compound, space group, case, method, result, experimental value
bowieite (rhodium sesquisulfide), -, NM calculation, r2SCAN, theoretical E_g (direct) 0.46 eV, "Rh2S3 (orthorhombic, Pbcn): band gap 0.8 eV (thermal gap)"
gamma-tantalum oxynitride, -, -, r2SCAN, theoretical E_g (direct) 2.88 eV, "smallest direct gap 2.59 eV (powder, optical)"
Li2ZrN2, P-3m1, -, r2SCAN, theoretical E_g (direct) 2.80 eV, -
double perovskite NbLa2LiO6, -, -, HSEsol, theoretical E_g (direct) 5.20 eV; theoretical band gap including spin-orbit coupling 5.14 eV; mass per unit volume 6.28 g/cm3; energy above the convex hull of competing phases 2 meV atom⁻¹, -